First-principles data

* Cu2 Mn1 (Pnma): SevenNet-0 (machine-learned potential) (remark: doubtful: it relaxed to a cell whose proportions differ from the given one's by over 8%; without LO-TO splitting) highest zone-center phonon frequency 238 cm-1
* Ba1 O3 Ta1 (Pm-3m), biaxially strained by +3% in the (111) plane: PET-OMAD-S (machine-learned potential) (remark: without LO-TO splitting) highest zone-center phonon frequency 526 cm-1
* Mo1 P1 (P-6m2): r2SCAN (remark: without LO-TO splitting) highest zone-center phonon frequency 409 cm-1; vs lab value: highest zone-centre phonon = 409 cm⁻¹ (single crystal, Raman at room temperature)
* WMoSe4 (Pmma): PBE+D3(BJ) (remark: without LO-TO splitting) highest zone-center phonon frequency 339 cm-1
* ordered Cd0.5Hg0.5Se (P-4m2): PW91 (remark: without LO-TO splitting) highest zone-center phonon frequency 168 cm-1
* ordered Cd0.5Zn0.5Se0.5Te0.5 (P3m1), biaxially strained by +1% in the (0001) plane: PBEsol (remark: without LO-TO splitting) highest zone-center phonon frequency 183 cm-1
* Al2 Ba1 O6 Zr1 (Imm2): MACE-MPA-0 (machine-learned potential) (remark: without LO-TO splitting) highest zone-center phonon frequency 728 cm-1
* Cd1 Na1 P1 (P63mc): PBE (remark: without LO-TO splitting) highest zone-center phonon frequency 273 cm-1
* diamond cubic Si (Fd-3m): PET-OMAD-S (machine-learned potential) (remark: without LO-TO splitting) highest zone-center phonon frequency 506 cm-1; vs lab value: highest zone-centre phonon = 520 cm⁻¹ (diamond cubic, single crystal, micro-Raman)
* C2 Ga1 V1 (R3m), with the lattice vectors of AlVC2: PBE (remark: without LO-TO splitting) highest zone-center phonon frequency 795 cm-1
* Sn1 Zr3 (Fm-3m): PET-OMat-S (machine-learned potential) (remark: without LO-TO splitting) highest zone-center phonon frequency 176 cm-1
* Mo1 Nb1 S4 (P-6m2), biaxially strained by +3% in the (0001) plane: PBE+D3(BJ) (remark: without LO-TO splitting) highest zone-center phonon frequency 423 cm-1
* Cu1 In2 Pd3 Sn2 (Pmm2): MACE-MPA-0 (machine-learned potential) (remark: doubtful: it relaxed to a cell whose proportions differ from the given one's by over 8%; without LO-TO splitting) highest zone-center phonon frequency 168 cm-1
* W2TeReO12 (Pmmm): PET-OMAD-S (machine-learned potential) (remark: without LO-TO splitting) highest zone-center phonon frequency 939 cm-1
* Ge2SnSe2Te (I4/mmm): MACE-MPA-0 (machine-learned potential) (remark: without LO-TO splitting) highest zone-center phonon frequency 138 cm-1
* ordered Sc0.5In0.5N (P4/mmm): r2SCAN+rVV10 (remark: without LO-TO splitting) highest zone-center phonon frequency 529 cm-1